Calculated properties

VCo₂Si₆ (P3̄m1) by MACE-MPA-0 (machine-learned potential) → bulk modulus 134 GPa
ordered Sn₀.₃₇₅Si₀.₁₂₅Ge₀.₅ (P4̄3m) by PET-OMat-S (machine-learned potential) → bulk modulus 50 GPa
TlAlTe₂ (I4/mcm) by DFT (LDA) → bulk modulus 33 GPa
CdHgZnTe₃ (P3m1) by MACE-MPA-0 (machine-learned potential) → bulk modulus 37 GPa
rhombohedral graphite (C) (R-3m), started as R-3m (form 1) by r2SCAN+rVV10 → bulk modulus 167 GPa [experimental value: C (diamond, Fd-3m): bulk modulus = 441.8 GPa (single crystal, 300.7 K, adiabatic)]
NbSiC₂ (P3m1) by PET-OMat-S (machine-learned potential) → bulk modulus 186 GPa
InGa₂As₃ (P3m1) by PET-OMat-S+D3(BJ) (machine-learned potential) → bulk modulus 60 GPa
Ca3PbF8 (Pm-3m) by DFT-PBE → bulk modulus 75 GPa
Sn₅Si₉ (R3m) by PET-OMAD-S (machine-learned potential) → bulk modulus 62 GPa
Mg₂Cu₂S₃Se (P3m1) by SevenNet-l3i5 (machine-learned potential) → bulk modulus 61 GPa
B1 ZnO by DFT-r2SCAN (remark: doubtful) → bulk modulus 188 GPa [experimental value: bulk modulus = 202.5 GPa (powder, 300 K, high-pressure X-ray diffraction)]
TiSi (Cmmm) by DFT-PBE → bulk modulus 130 GPa